Task: estimate the PBE result for a (1 1 0) slab of half-Heusler ScAuSn (F-43m, cubic) (20.7-Å-thick slab).
Answer: E_surf 1.27 J m-2

As measured, NaCl (Fm-3m) has a longitudinal speed of sound of 4.63 km/s (298 K), a transverse speed of sound of 2.612 km/s (B1 rock salt, 300 K, ultrasonic measurement on single crystals) and a Debye temperature of 321 K (0 K).
Task: estimate the SevenNet-l3i5 (machine-learned potential) result for halite (NaCl).
Answer: longitudinal sound velocity v_l (polycrystalline) 4.528 km s⁻¹, polycrystalline transverse sound velocity 2.562 km s⁻¹ and elastic Debye temperature θ_D 298.1 K